Simulation summary

Formula & Space group & Method & Remark & Result & measured \\
\hline
ZrTi2O & Imma & DFT (r2SCAN) & doubtful: the cells may differ in a second way, such as a distortion that only some of them made, so their differences needn't come from the stated change & heat of formation -1.56 eV per atom & - \\
Sr$_2$KNSe & #123 & PET-OMAD-S (machine-learned potential) & - & bulk modulus B 38 GPa & - \\
RhMnHf$_2$ & #123 & hybrid DFT (HSE06) & - & lowest ω$_{opt}$(Γ) (< 0 if imaginary) 87.60 cm-1 & - \\
MgPbSe2 & P-3m1 & hybrid DFT (HSE06) & - & cell volume per atom 25.0 Å3/atom & - \\
Cu$_2$Au & #71 & DFT (PBEsol) & - & electronic density of states near the Fermi level (within about 0.2 eV) 0.275 states/eV per atom; Fermi-surface average of v$_F$ 9.984 10⁵ m/s; arithmetic mean of the Voigt and Reuss shear moduli 44.90 GPa; Hill-averaged Young's modulus 123.8 GPa; Poisson's ratio (Voigt–Reuss–Hill average) 0.378; polycrystalline longitudinal sound velocity 4.128 km/s & - \\
Zr3HfCN3 & I4mm & MACE-MPA-0 (machine-learned potential) & - & bulk modulus B 254 GPa & - \\
Be$_4$TeO$_3$ & #215 & PET-OMat-S (machine-learned potential) & - & cell volume per atom 10.5 Å3/atom & - \\
KAg2PSe4 & I-42m & PBEsol+D3(BJ) & - & cell volume per atom 23.7 Å3/atom & - \\
CuAgF$_6$ & #149 & PET-OMat-S (machine-learned potential) & - & cell volume per atom 12.7 Å3/atom & - \\
InZnAgCu & #216 & DFT (PBEsol) & without LO-TO splitting & highest-frequency Γ mode without LO–TO splitting 157 cm-1 & - \\
chalcopyrite MgSiP$_2$ & #122 & DFT (LDA) & - & calculated E$_{gap}$ 1.13 eV & band gap = 2.2 eV \\
AuNi & Pm-3m & PET-OMat-S (machine-learned potential) & - & cell volume per atom 14.2 Å3/atom & - \\